Calculated properties

1. ordered InP$_{0.75}$As$_{0.25}$ in R3m, #160, (11$\bar{2}$0)-oriented surface, film 10.5 angstroms in thickness: HSE12 computed E$_{gap}$ 1.85 eV
2. RbNbI4Cl2 in P-1: LDA volume per atom 31.8 Å³ per atom
3. Fr$_2$MoCl$_6$ in Fm$\bar{3}$m, #225, neutral V$_{Mo}$, supercell size: 36 atoms: r²SCAN DOS near E$_F$ (about ±0.4 eV) 0.728 states/eV per atom, spin polarisation near the Fermi level 65.75 %, net spin magnetic moment per cell 2 μB, maximum site-projected spin moment 0.844 μB
4. V$_2$CO in Cmcm, #63: PBEsol volume per atom 9.0 Å³ per atom
5. Cs$_2$SnCl$_4$Br$_2$ in I4/mmm, #139: GW (G0W0@r²SCAN) (remark: doubtful) computed maximum gap around the Fermi energy 4.689 eV
6. Nb$_5$Al in C2/m, #12, Ga$_{Al}$, on 1 of 4 sublattice sites: MACE-MPA-0 (machine-learned potential) ΔE$_{sub}$ -0.11 eV
7. ordered Zr$_{0.2}$Ti$_{0.8}$Fe in P4/mmm, #123: MACE-MPA-0 (machine-learned potential) (remark: without LO-TO splitting) maximum zone-center phonon frequency (no LO-TO splitting) 339 cm^-1
8. fergusonite YNbO4 in C2/c, Mo substituting for Y, 1 in 4: r²SCAN ΔE$_{sub}$ 7.32 eV
9. AgCu$_2$BiF$_8$ in I$\bar{4}$, #82, neutral Ag$_{Cu}$ (site 2 of 2), 24-atom supercell, referenced to the pure elements: r²SCAN defect formation enthalpy ΔH$_f$ 1.50 eV
10. La$_8$As$_3$PS$_4$ in R$\bar{3}$m, #166, Te$_{S}$ (site 2 of 2), on 1 of 8 sublattice sites: r²SCAN DOS near E$_F$ (about ±0.4 eV) 0.390 states/eV per atom
11. Pd4AuSn in C2/m, (100) surface, 4.2 Å film: HSE06 (remark: doubtful: it includes the strain energy of another functional's geometry) E$_{surf}$ 1.36 J/m2
12. Sc$_9$Bi$_3$CN$_2$ in P$\bar{3}$m1, #164: PET-OMat-S (machine-learned potential) volume per atom 18.6 Å³ per atom
13. In$_2$GeSTe$_2$ in I4mm, #107: PET-OMAD-S (machine-learned potential) (remark: without LO-TO splitting) maximum zone-center phonon frequency (no LO-TO splitting) 182 cm^-1
14. Mg$_2$Ag$_3$In in Cmmm, #65, Ga$_{In}$, x_Ga = 25%: HSE06 DOS near E$_F$ (about ±0.4 eV) 0.224 states/eV per atom
15. Ti4NbGa3 in I4/mcm: HSE06 DOS near E$_F$ (about ±0.4 eV) 0.480 states/eV per atom, spin polarisation near the Fermi level 7.99 %, maximum site-projected spin moment 0.701 μB
16. Ta7Nb5Cr4 in P-43m: LAK (remark: doubtful: it includes the strain energy of another functional's geometry) formation energy 0.26 eV per atom
17. orthorhombic AIS: r²SCAN computed E$_{gap}$ 0.97 eV; vs experiment: band gap 1.98 eV (300 K, polarized electroreflectance)
18. ordered MoS$_{0.5}$Se$_{1.5}$ in P3m1, #156, neutral V$_{S}$, 24-atom supercell, referenced to the pure elements: r²SCAN+D3(BJ) defect formation enthalpy ΔH$_f$ 3.65 eV
19. RuGa in P4/mmm, under -1.5% of biaxial strain in the (001) plane: PBEsol+DMFT max. long-lived d moment (PM state) 0.157 μB, max. instantaneous d moment 1.460 μB
20. MoRh$_2$Al in P4/mmm, #123: vdW-DF-cx DOS near E$_F$ (about ±0.2 eV) 0.398 states/eV per atom, Fermi-surface average of v$_F$ 5.066 10⁵ m/s
21. Y$_3$Ni$_2$CuAl$_3$, slab model of the (10$\bar{1}$0) surface, roughly 12 angstroms thick, using the ordered phase's crystallographic axes, outermost yttrium atoms replaced by scandium: HSE12 DOS near E$_F$ (about ±0.2 eV) 0.570 states/eV per atom
22. Ti$_2$V$_3$Ir in R$\bar{3}$m, #166: PBEsol volume per atom 14.5 Å³ per atom
23. TaSn$_2$ in Fddd, #70, (100)-oriented surface, film 8.4 angstroms in thickness: r²SCAN+D3(BJ)-ATM DOS near E$_F$ (about ±0.2 eV) 0.595 states/eV per atom
24. Ba$_2$IrO$_4$ in P4/mmm, #123, Cl$_{O}$, on 1 of 16 sublattice sites: r²SCAN (remark: not the ground state) net spin magnetic moment per cell 11 μB, maximum site-projected spin moment 1.348 μB